Calculated properties

We ran rVV10 on bromine at the sulfur position (site 7 of 7) in Mo3VS7Te (Pm) (on 1 of 14 sublattice sites) and found that its electronic density of states near the Fermi level (within about 0.4 eV) is 0.280 states/eV per atom.
When Ga2ScAl3N4P2 (Cm) is calculated with DFT-r2SCAN, the mass density is 3.690 g/cm^3, the mean distance to the closest neighbouring atom is 2.003 Å, the a-axis length is 17.69 Å, the b is 3.465 Å, the cell parameter along the c axis is 5.628 Å and the lattice parameter β (conventional cell) is 91.09 °.
We ran vdW-DF-cx on the (110) surface of MgZrPdZn (F-43m) (18.3 Å film) and found that its electron work function is 3.98 eV.
When K3ScH6 (C2/m) is calculated with DFT (LDA), the effective mass of electrons is 0.81 mₑ.
When an ultrathin sheet of Pt2SSe3 (Pm) (2 layers thick) is calculated with rVV10 (remark: doubtful), the VBM depth below vacuum is 5.52 eV.
We ran DFT-PBEsol on barium at the strontium position in Sr2MgPd3Ge4 (C222) (on 1 of 6 sublattice sites) and found that its substitution energy E_sub is 0.15 eV.
We ran LAK on MgZnO2 (C222) and found that its computed max. energy gap near EF is 2.741 eV and its computed occupied-unoccupied gap is 2.741 eV. Measurements on MgZnO2 (alloy, P63mc) find a band gap of 4.5 eV (film).
When oxygen at the nitrogen position in Fe7GaN2 (Fm-3m) (on 1 of 8 sublattice sites) is calculated with PBEsol+DMFT, the highest long-lived on-site d-electron moment in the paramagnetic (PM) phase is 2.575 Bohr magnetons and the maximum instantaneous local moment of a d shell is 2.804 Bohr magnetons.
When the (001) cerium monoxide surface (Fm-3m) (film 12.3 angstroms in thickness) is calculated with DFT (LDA) (remark: doubtful: it includes the strain energy of another functional's geometry), the E_surf is 1.45 J/m2.
When the (10-11) corundum-type divanadium trioxide surface (film 6.0 angstroms in thickness) is calculated with DFT-HSE06, the VBM depth below vacuum is 5.21 eV.
When the (110) LaAu2 surface (Imma) (film 5.9 angstroms in thickness) is calculated with DFT-HSE06 (remark: doubtful: it includes the strain energy of another functional's geometry), the E_surf is 0.97 J/m2.
We ran HSE12 on the (110) Rb5Cl4I surface (C2/m) (film 13.4 angstroms in thickness) and found that its computed lowest direct bandgap is 5.134 eV.